| Compound | Space group | Case | Method | Remark | Result | experimental value |
|---|---|---|---|---|---|---|
| Sn2InNbO6 | Amm2, orthorhombic | - | AM05 | - | electron effective mass 0.77 m_e | - |
| TaMoSe4 | P2/m, monoclinic | - | LDA | - | formation energy -0.63 eV/atom | - |
| CdHgO2 | P4/mmm, tetragonal | +2.25% [100] uniaxial strain | PBEsol | - | volume 13.7 Å³/atom | unstrained CdHgO2 (C2/m): volume = 15.04 Å³/atom (diffraction) |
| ZrTiN2Cl2 | Pmm2 | - | PET-OMAD-S+D3(BJ) (machine-learned potential) | - | formation energy -1.78 eV/atom | - |
| Ge2SSe | - | two-dimensional structure, biaxial strain ε∥ = +2.4% | revTPSS | - | electron affinity 3.46 eV | - |
| YGa2N3 | C2/c, monoclinic | - | HSEsol | - | theoretical smallest direct gap 2.748 eV | - |
| Al2PAs | P-4m2 | - | PET-OMAD-S (machine-learned potential) | without LO-TO splitting | highest zone-center phonon 436 cm-1 | - |
| AlB2As2P | P3m1 | - | PW91 | - | density of states within about 0.4 eV of the Fermi level 0.106 states/eV per atom | - |